DFT results

crystal & space group & system & measured & method & remark & result \\
\hline
Rb2NiF4 (rubidium nickel fluoride) & #139 & substitutional copper impurity at the nickel site, 1-in-4 replacement & - & DD-RSH-CAM & - & calculated gap between the highest occupied and lowest unoccupied levels 9.614 eV; total magnetization of the cell 1 μ_B; largest atomic spin magnetic moment 1.877 μ_B \\
TaMoS4 (tantalum molybdenum sulfide) & #51 & - & - & rVV10 & - & density of states within about 0.4 eV of the Fermi energy 0.506 states/eV per atom; Hill-averaged shear modulus GH 29.92 GPa; modulus of elasticity (Hill average) 76.03 GPa; Poisson's ratio (Hill) 0.270 \\
Mn-Ni compound MnNi5 & #65 & (1 0 0) slab, slab thickness = 7.0 Å & - & MEAM (force field) & - & surface energy γ 1.91 J m⁻² \\
SiN & Pnnm & - & - & r²SCAN & - & median of the optical transition energies 8.454 eV \\
W2MoN3 & P-6m2 & (11-20) surface, 4.3 Å film & - & r2SCAN+rVV10 & - & electron work function 4.42 eV \\
CaMg4Au2 & P42/mnm & (001) surface, 11.1 Å film & - & r²SCAN & - & surface energy γ 0.93 J m⁻² \\
Hg3Zn2Se2Te3 & #8 & (0 1 0) slab, slab thickness = 8.7 Å & - & PBEsol+D3(BJ) & - & ionization energy 5.24 eV \\
ZrSnS2Se2 & #12 & 2D slab, layer number N = 1 & - & r2SCAN+rVV10 & - & ionization energy 6.54 eV \\
ZnCPN & #43 & - & - & PBEsol & - & conduction-band effective mass 0.81 m_0 \\
Be2SnSiP4 & #82 & (1 0 0) slab, slab thickness = 10.5 Å & - & HSE06 & - & ionization energy 5.18 eV \\
CrNbCN & #160 & (11-20) slab, slab thickness = 6.1 Å & - & r²SCAN & - & density of states within about 0.2 eV of the Fermi energy 0.299 states/eV per atom; spin polarization P close to the Fermi level -8.24 %; largest atomic spin magnetic moment 2.869 μ_B \\
Ta3In2Se6 (tantalum indium selenide) & #5 & neutral antisite indium on the tantalum sublattice (site 2 of 2), supercell of 33 atoms & - & HSE06 & - & density of states within about 0.4 eV of the Fermi energy 0.128 states/eV per atom \\
Mn-Fe-Co compound Mn3Fe2Co & - & thin (010)-oriented layer, thickness ≈ 8 Å, indices referred to the ordered cell & - & r²SCAN & doubtful & net magnetic moment μ 2.16 μ_B/atom \\
BaSn4Sb2 (barium tin antimonide) & #166 & neutral tin monovacancy (4-fold site), supercell of 28 atoms & - & PBEsol & - & avg. 1NN radial relaxation around the defect (+ outward, − inward) -0.129 angstrom; maximum atomic displacement in the host lattice 0.314 angstrom \\
ilmenite-type LiNbO3 & R-3 & B substituting for Li, 25% B & undoped LiNbO3 (R3c): band gap = 4.09 eV (UV absorption edge) & r²SCAN & doubtful: the cells may differ in a second way, such as a distortion that only some of them made, so their differences needn't come from the stated change & calculated width of the largest electronic gap close to EF 2.473 eV; calculated gap between the highest occupied and lowest unoccupied levels 1.034 eV \\
Os2SiGe & P21 & - & - & HSEsol & - & strong optical absorption onset E_onset at 10 μm⁻¹ 1.509 eV; reflectance R at λ = 589 nm 45.08 %; refractive index at a wavelength of 589 nm 4.877; optical extinction coefficient at a wavelength of 589 nm 0.991; refractive index at a wavelength of 193 nm 3.374; optical extinction coefficient at a wavelength of 193 nm 2.159 \\
In-Ga-Al compound InGa4Al & #12 & (1 1 0) slab, slab thickness = 11.8 Å & - & LDA & - & electron work function 4.49 eV \\
Ba2TbSbO6 & #225 & (1 1 0) slab, slab thickness = 8.9 Å & - & PBEsol & - & nearest-neighbor distance averaged over all atoms 2.141 angstrom; separation of the film's two opposite outermost atomic planes 8.390 angstrom; closest atom–atom distance 1.918 angstrom \\
MgZn5SSe5 & #6 & substitutional phosphorus impurity at the selenium site (site 5 of 5), 1-in-10 replacement & - & r2SCAN+D3(BJ)-ATM & doubtful: the moment doesn't fit the electron count, so bands are partly filled on this k-mesh & total magnetization of the cell 0.554 μ_B; largest atomic spin magnetic moment 0.138 μ_B \\
Ti-Ta-W compound TiTaW2 & #164 & neutral antisite titanium on the tungsten sublattice (next to 4 Ta, 3 Ti and 1 W), 36-atom supercell, referenced to the pure elements & - & PBEsol & - & formation energy 0.23 eV \\
NiAg2Al3 & P-6m2 & - & - & PBEsol+DMFT & - & largest paramagnetic-state d-shell local moment at long times 0.041 μ_B; largest instantaneous d-electron local moment 0.921 μ_B \\
GeGaSbSe & - & Au substituting for Ge in a sheet, 1 in 9 & - & r2SCAN+D3(BJ)-ATM & doubtful & electron work function 4.90 eV \\
NpO2F2 & R-3m & - & - & HSE06 & - & net magnetic moment μ 0.20 μ_B/atom \\
V4HfTiO10 (vanadium hafnium titanium oxide) & #38 & substitutional nitrogen impurity at the oxygen site (next to 1 Hf and 2 V), 1-in-30 replacement & - & AK13 & - & total magnetization of the cell 23 μ_B; largest atomic spin magnetic moment 1.933 μ_B \\
Rb2VCl4Br2 & #139 & (1 0 1) slab, slab thickness = 11.5 Å & - & HISS & - & electron affinity (EA) 4.98 eV \\
Ca5SbP2 & #69 & substitutional sulfur impurity at the phosphorus site, 1-in-8 replacement & - & SCAN+rVV10 & - & density of states within about 0.4 eV of the Fermi energy 0.271 states/eV per atom \\
CaPdSeO6 & P312 & (11-20) surface, 7.5 Å film & - & HISS & doubtful: it includes the strain energy of another functional's geometry & surface energy γ 1.47 J m⁻² \\
ordered Sc0.625In0.375N & #42 & neutral scandium monovacancy (site 4 of 4), 32-atom supercell, referenced to the pure elements & - & PET-OMat-S (machine-learned potential) & - & formation energy 8.59 eV \\
Co4Pt2Cu & R-3m & (11-20) surface, 6.5 Å film & - & optB88-vdW & - & calculated band gap 0.00 eV \\
Ta4SnC2P & #187 & - & - & HSE06 & - & calculated band gap 0.00 eV \\
La2RuAgC (lanthanum ruthenium silver carbide) & #123 & - & - & vdW-DF-C09 & - & density of states within about 0.4 eV of the Fermi energy 0.551 states/eV per atom \\
CuPtSb (copper platinum antimonide) & #216 & neutral platinum monovacancy, supercell of 24 atoms & - & r2SCAN+SOC & - & density of states within about 0.4 eV of the Fermi energy 0.473 states/eV per atom \\